First-principles data

| crystal | space group | functional | remark | bulk modulus in HSE06 [GPa] | shear modulus in HSE06 [GPa] | Young's modulus in HSE06 [GPa] | observed |
|---|---|---|---|---|---|---|---|
| Ba3Bi2O8 | R-3m | hybrid DFT (HSE06) | - | 64 | 13 | 36 | - |
| Ga2CdGeN4 | I-42m | hybrid DFT (HSE06) | - | 183 | 95 | 242 | - |
| BiZrO4 (bismuth zirconium oxide) | P-1 | hybrid DFT (HSE06) | - | 135 | 57 | 150 | - |
| Ra3La4O9 (radium lanthanum oxide) | Cc | hybrid DFT (HSE06) | - | 57 | 31 | 79 | - |
| Sr2YAg5S6 (strontium yttrium silver sulfide) | C2/m | hybrid DFT (HSE06) | - | 58 | 23 | 61 | - |
| Sr2ScSbO6 | P21/c | hybrid DFT (HSE06) | - | 159 | 91 | 229 | - |
| Mn2SiO4 olivine | - | hybrid DFT (HSE06) | - | 126 | 52 | 136 | bulk modulus = 129 GPa, shear modulus = 54.6 GPa (olivine, single crystal, 298 K, Hill average of single-crystal constants, resonance) |
| Zn2GeS4 | I-42m | hybrid DFT (HSE06) | - | 44 | 26 | 65 | - |
| BaSiN2 | Cmce | hybrid DFT (HSE06) | - | 101 | 39 | 104 | - |
| MgCd2S3 (magnesium cadmium sulfide) | Cmc2_1 | hybrid DFT (HSE06) | - | 59 | 19 | 52 | - |
| dolomite-type BaTiB2O6 | - | hybrid DFT (HSE06) | - | 105 | 47 | 122 | - |
| AlB2-type HfB2 | - | hybrid DFT (HSE06) | - | 262 | 263 | 591 | bulk modulus = 222 GPa, shear modulus = 236 GPa (hexagonal, average shear modulus), Young's modulus = 480 GPa (hexagonal) |
| YSe2H2Br | P2_1/m | HSE06+D3 | relaxed again to a volume 9% smaller than its try's | 29 | 14 | 35 | - |
| mullite-type Mn2BiO5 | - | hybrid DFT (HSE06) | - | 140 | 74 | 190 | bulk modulus = 138 GPa (synchrotron powder XRD in diamond anvil cell) |
| HgBeSi2P4 | I-4 | hybrid DFT (HSE06) | - | 94 | 59 | 147 | - |
| YbCl2 (ytterbium chloride) | Pbca | hybrid DFT (HSE06) | - | 34 | 16 | 42 | - |